Simulation summary

Compound, Symmetry, System, Method, Remark, Result, experiment
layered perovskite K2SrTa2O7, -, -, LDA, -, atomic volume 13.8 Å³/atom, volume = 14.42 Å³/atom (diffraction)
AgCd2GaSe4, Cm, +1% (010) biaxial strain, BLYP, -, atomic volume 30.3 Å³/atom, -
MnNb2O6, P42/mnm, -, HSE12, -, largest single-site spin moment (m_max) 4.413 μB, -
Cs2FeBrF6, I4/mmm, under uniaxial strain of -2.4% in the [110] direction, PBEsol+SOC, -, net magnetization 0.50 μB/atom, -
Co2CuIn4, C2/m, -, r²SCAN, -, net magnetization 0.44 μB/atom, -
Cd2HgZnS4, P1, -, LAK, doubtful: it includes the strain energy of another functional's geometry, formation energy per atom -0.74 eV per atom, -
LaBr3, R-3, on the lattice of YBr3, rVV10, -, directional harmonic mean hole mass ⟨1/mh*⟩⁻¹ 0.919 m_e, -
CSe2, P42/mnm, "at 3 GPa, initial structure P41212", r²SCAN+rVV10, doubtful: it includes the strain energy of another functional's geometry, enthalpy relative to the P42/mnm phase -1.91 meV atom⁻¹, -
Cd4HgSe5, I-4, -, HSE, -, atomic volume 29.1 Å³/atom, -
stillwellite-type CaBPO5, -, -, r²SCAN, -, formation energy per atom -2.92 eV per atom, -
NbCr3C4, Pm-3m, -, PBEsol+DMFT, -, calculated Eg 0.00 eV, -
CoCu, P-3m1, -, EAM (force field), without LO-TO splitting, highest Γ-point phonon frequency 304 cm^-1, -